Crystal & Space group & Case & experimental value & Functional & Remark & Result \\
\hline
CrRu$_2$Rh$_6$ & C2/m & under biaxial strain of +1.2% in the (001) plane & - & DFT-HSE06 & - & cell volume per atom 13.4 A^3/atom \\
KMgSbBr$_2$Cl$_4$ & C2 & - & - & DFT-r2SCAN & - & cell volume per atom 31.2 A^3/atom \\
Mn$_2$Pt$_3$Ni$_3$ & P1 & - & - & DFT-r2SCAN & - & N(E) within ~0.4 eV of E$_F$ 0.962 states/eV per atom; maximum local spin moment 3.586 μ_B \\
MoAl12 & Im-3 & - & - & revTPSS & - & N(E) within ~0.4 eV of E$_F$ 0.340 states/eV per atom \\
Cd2Zn3Ga3 & R32 & +3% biaxial strain in the (0001) plane & - & DFT-HSE06 & doubtful & N(E) within ~0.2 eV of E$_F$ 0.255 states/eV per atom \\
Ge$_4$SSe$_2$Te & I$\bar{4}$2m & - & - & r²SCAN-L & - & formation energy 0.12 eV atom⁻¹ \\
ZrAuIn & P$\bar{4}$3m & - & - & PET-OMAD-S (machine-learned potential) & - & G$_H$ 22.34 GPa; aggregate Young's modulus Y (VRH) 62.13 GPa; Γ-point frequency of the computational cell's topmost phonon branch 210.6 1/cm; configurational energy (F$\bar{4}$3m ordering taken as zero) 234.2 meV per atom; VRH Poisson's ratio 0.391; speed of sound (longitudinal, polycrystalline) 3.583 km s⁻¹ \\
TiAu$_2$ & I4/mmm & - & - & AM05 & doubtful: the smearing may have much effect on the result & magnetization M 0.07 μB/atom \\
Zr$_2$MoGe$_2$ & P4/mbm & - & - & DFT-PBEsol & - & N(E) within ~0.2 eV of E$_F$ 0.334 states/eV per atom; G$_H$ 96.56 GPa; aggregate Young's modulus Y (VRH) 242.7 GPa; elastic stiffness constant C$_{13}$ 103.1 GPa; elastic stiffness constant C$_{33}$ 251.2 GPa; elastic stiffness constant C$_{44}$ 125.4 GPa \\
BaNiSn$_3$ & I4mm & - & - & DFT (LDA) & - & N(E) within ~0.2 eV of E$_F$ 0.376 states/eV per atom \\
ZnCoO$_2$ & Pmmm & - & - & AM05 & - & magnetization M 0.00 μB/atom \\
K$_3$SiTe$_3$ & C2/m & - & a = 9.652, b = 13.621, c = 8.902 Å (on the paper's own axes), density = 3.37 g/cm³ (monoclinic, calculated from X-ray cell) & DFT-PBEsol & - & cell parameter a 9.575 Å; unit cell dimension b 13.60 Å; unit-cell edge length c 8.779 Å; ρ$_{calc}$ 3.440 g cm⁻³; avg. NN distance r$_{NN}$ 2.905 Å; conventional unit cell angle β 116.9 deg \\
SnPbGe$_4$Si$_{10}$ & Amm2 & - & - & GFN1-xTB (tight binding) & - & cell volume per atom 24.1 A^3/atom \\
Zn$_4$AlGaO$_7$ & P6$_3$/mmc & - & - & DFT-PBEsol & - & elastic stiffness constant C$_{33}$ 289.9 GPa; elastic stiffness constant C$_{44}$ 45.88 GPa; VRH Poisson's ratio 0.369; speed of sound (longitudinal, polycrystalline) 6.539 km s⁻¹; S-wave velocity of the polycrystalline material 2.982 km s⁻¹; elastic-constant Debye temperature T$_D$ 449.8 K \\
CTe2 & Pbcn & -0.8% biaxial strain in the (001) plane & - & GW (G0W0@r²SCAN) & - & calculated band gap 2.25 eV \\
B$_2$Sc$_3$N$_4$P & I$\bar{4}$m2 & - & - & DFT-PBEsol & - & lowest ω$_{opt}$(Γ) (< 0 if imaginary) -353.4 1/cm \\